{"formula": "fluorite cadmium(II) fluoride", "sg": "Fm-3m", "case": "under an applied pressure of 10 GPa", "xc": "WC", "calculated band-gap energy [eV]": 3.20, "measured": "CdF2 (cubic fluorite, Fm-3m) at ambient pressure: band gap 8.0 eV"}
{"formula": "body-centered cubic tungsten", "xc": "DFT (PBEsol)", "c44 [GPa]": 152.1, "Voigt-Reuss-Hill Poisson ratio ν_VRH": 0.293, "speed of sound (longitudinal, polycrystalline) [km s⁻¹]": 5.255, "v_t (polycrystal) [km s⁻¹]": 2.844, "θ_D from the mean sound velocity [K]": 377.3, "measured": "C44 151 GPa (bcc, single crystal, 298 K), Poisson's ratio 0.28 (bulk), longitudinal speed of sound 5410 m/s (polycrystal, drawn), transverse speed of sound 2879 m/s (bcc, polycrystal), Debye temperature 310 K (3-layer polytype, calorimetric, fitted where Cm = half of 3R)"}
{"formula": "Sr2ZnN2", "sg": "I4/mmm", "xc": "vdW-DF-C09", "calculated minimum direct energy gap [eV]": 0.691}
{"formula": "GeSi3", "sg": "R3m", "xc": "DFT (r2SCAN)", "E_f [eV per atom]": 0.01}
{"formula": "B2 cobalt aluminide", "xc": "DFT (PBEsol)", "B_0 [GPa]": 196, "measured": "bulk modulus 162 GPa (CsCl type)"}
{"formula": "rock-salt lutetium mononitride", "xc": "DFT (PBEsol)", "remark": "without LO-TO splitting", "maximum zone-center phonon frequency (no LO-TO splitting) [1/cm]": 235, "measured": "LuN (Fm-3m): highest zone-centre phonon 273 cm⁻¹ (film, far-infrared FTIR)"}
{"formula": "antifluorite disodium oxide", "case": "-3% strain applied along the [001] axis", "xc": "optB88-vdW", "V/N [Å³ per atom]": 13.8, "measured": "unstrained Na2O (Fm-3m): volume 14.25 Å³/atom (diffraction)"}
{"formula": "chalcopyrite silver gallium telluride", "xc": "PET-OMAD-S (machine-learned potential)", "Voigt–Reuss–Hill shear modulus [GPa]": 17.33, "VRH Young's modulus [GPa]": 46.19, "c11 [GPa]": 61.95, "c12 [GPa]": 39.60, "c13 [GPa]": 38.43, "c33 [GPa]": 57.89}
{"formula": "Ag2InGa", "sg": "P4/mmm", "xc": "DFT (PBEsol)", "ħω_p (directional average) [eV]": 9.001, "unscreened plasma energy in the basal plane [eV]": 9.158, "ω_p ∥ c [eV]": 8.680, "directionally averaged resistivity–mean free path product [10⁻¹⁶ Ω m²]": 8.092, "bulk resistivity × MFP, basal plane [10⁻¹⁶ Ω m²]": 7.732, "out-of-plane (c-axis) ρλ product [10⁻¹⁶ Ω m²]": 8.924}
{"formula": "Sc4SN3", "sg": "Pm-3m", "xc": "rSCAN", "remark": "doubtful: it includes the strain energy of another functional's geometry", "E_f [eV per atom]": -1.94}
{"formula": "Al2AsSb", "sg": "P-4m2", "case": "+2% biaxial strain in (001), no Poisson relaxation", "xc": "DFT (PBE)", "lowest optical phonon frequency at Γ (imaginary shown as negative) [1/cm]": 84.96}
{"formula": "digallium triselenide", "sg": "C2/m", "xc": "DFT (r2SCAN)", "V/N [Å³ per atom]": 23.0, "measured": "Ga2Se3 (Cc): volume 24.56 Å³/atom (diffraction)"}
{"formula": "rock-salt lead(II) selenide", "sg": "Fm-3m", "xc": "PBEsol+SOC", "V/N [Å³ per atom]": 28.2, "measured": "volume 28.67 Å³/atom (298 K, diffraction)"}
{"formula": "ScAlN2", "sg": "R-3m", "case": "biaxial ε_∥ = +0.8%, (0001) plane", "xc": "DFT (PBEsol)", "directional harmonic mean hole mass ⟨1/m_h*⟩⁻¹ [m0]": 0.475, "energy difference ΔE with respect to the unstrained lattice [meV atom⁻¹]": 2.040, "⟨σ_∥⟩ (tension positive) [GPa]": 4.392}
{"formula": "InB2N3", "sg": "P3m1", "xc": "PET-OMAD-S (machine-learned potential)", "E_f [eV per atom]": -0.23}
{"formula": "AlB2P2As", "sg": "I-4m2", "case": "+1.5% strain along the [001] axis, no transverse cell relaxation", "xc": "r2SCAN+D4", "calculated band-gap energy [eV]": 0.81}